DFT results

CoCuO4 [#109], with the lattice vectors of IrCuO4; rev-vdW-DF2; net spin moment: 0.38 Bohr magnetons per atom
TiPtNiMg [F-43m]; SevenNet-0 (machine-learned potential) (remark: without LO-TO splitting); highest Γ-point phonon frequency: 292 1/cm
Sr3Ag2Zn2As4 [P-3m1]; optPBE-vdW; formation energy from the elements: -0.75 eV atom⁻¹
Ga2Ge2S5 [#164]; rev-vdW-DF2; formation energy from the elements: -0.51 eV atom⁻¹
Co2MoNiSi5 [#8], uniaxial strain ∥ [001]: +1%; PBEsol; volume per atom: 13.2 A^3/atom
HfO4Zr [#166]; PBEsol; calculated minimum vertical band gap: 3.664 eV
BiSc2Se3Y2 [#65]; PBEsol (remark: without LO-TO splitting); highest Γ-point phonon frequency: 237 1/cm
La2TiZnAs2O2 [P-4m2], +1.5% uniaxial strain along [100]; LAK; average DOS within approximately ±0.2 eV of the Fermi level: 0.458 states/eV per atom
AuInSn4 [#119]; PBEsol; volume per atom: 25.1 A^3/atom
Cu4Zn3 [#71], at 7.5 GPa; r²SCAN; average DOS within approximately ±0.2 eV of the Fermi level: 0.249 states/eV per atom
TaAlRu [Pmma]; HSE06; calculated energy band gap: 0.00 eV
Al2CuIr4Mn [#123], with the lattice vectors of MnIr4CuGa2; PBEsol (remark: doubtful); net spin moment: 0.00 Bohr magnetons per atom
antiperovskite Cu4N; MACE-MPA-0 (machine-learned potential); volume per atom: 11.5 A^3/atom
Cd4Pb2Se3Te3 [#8]; LDA; calculated energy band gap: 0.59 eV
Al3NiPt2 [#115]; LAK; average DOS within approximately ±0.4 eV of the Fermi level: 0.486 states/eV per atom
BiHfMg2O6 [#146], biaxial ε_∥ = +2.4%, (0001) plane; rSCAN; calculated energy band gap: 0.00 eV
IrCo4Al5 [P4/mmm]; BLYP; average DOS within approximately ±0.2 eV of the Fermi level: 0.501 states/eV per atom
AgBiSe2 [#113]; PET-OMat-S+D3(BJ) (machine-learned potential); volume per atom: 25.8 A^3/atom; vs measured: AgBiSe2 (R-3m): volume = 24.77 Å³/atom (diffraction)
CGe2Sn3 [#115], uniaxial strain ∥ [001]: -0.75%; r²SCAN; lattice parameter along the a axis: 4.078 Å; lattice parameter c: 17.31 Å; ρ_calc: 5.922 g/cm³; average nearest-neighbour interatomic distance: 2.460 Å; shortest bond length from Sn to its first coordination sphere: 2.331 Å; first-shell Sn bond distance (max.): 2.595 Å
Pb3SnSe3Te [Amm2], -3% biaxial strain in the (001) plane, other dimensions held; HSE06; calculated energy band gap: 0.00 eV
Hg4SSeTe2 [#82]; r²SCAN (remark: doubtful); formation energy from the elements: -0.20 eV atom⁻¹
Co2InMn [#225], with the lattice vectors of MnCo2Al; OFR2; average DOS within approximately ±0.2 eV of the Fermi level: 0.548 states/eV per atom; mean Fermi velocity ⟨v_F⟩: 2.452 10⁵ m/s; DOS spin polarization near E_F: 61.26 %; maximum site-projected spin moment: 2.703 Bohr magnetons
PdPt2NiGe2 [P3m1]; r²SCAN; average DOS within approximately ±0.2 eV of the Fermi level: 0.361 states/eV per atom
BIn3P4 [#44], biaxial ε_∥ = +2.4%, (001) plane; HSE06 (remark: doubtful); calculated minimum vertical band gap: 0.824 eV
SrSiO3 [Pm-3m], -1% biaxial strain in the (001) plane; TASK; conduction-band effective mass: 0.37 m_0
Ba2CuPt3Sn4 [#115]; r²SCAN; volume per atom: 24.1 A^3/atom
Ir10NbZr [#12]; PBEsol; volume per atom: 14.7 A^3/atom
GaMn3 [#25]; r²SCAN; energy relative to the P63/mmc phase: 71.90 meV atom⁻¹; Poisson's ratio (Voigt–Reuss–Hill average): 0.220; polycrystalline P-wave velocity: 4.789 km s⁻¹; transverse elastic wave velocity in the polycrystal: 2.870 km s⁻¹; Debye temperature Θ_D from the average sound velocity: 385.7 K
tetragonal bismuth titanate; r2SCAN+D3(BJ); volume per atom: 12.4 A^3/atom; vs measured: Bi4Ti3O12 (Fmmm): volume = 12.97 Å³/atom (diffraction)
Mg2MoN4W [#187]; AM05; volume per atom: 9.7 A^3/atom
AuSn2Te3 [#71]; PET-OMat-S (machine-learned potential) (remark: without LO-TO splitting); highest Γ-point phonon frequency: 107 1/cm
Al4Ni2Rh [#166]; PET-OMat-S (machine-learned potential) (remark: without LO-TO splitting); highest Γ-point phonon frequency: 359 1/cm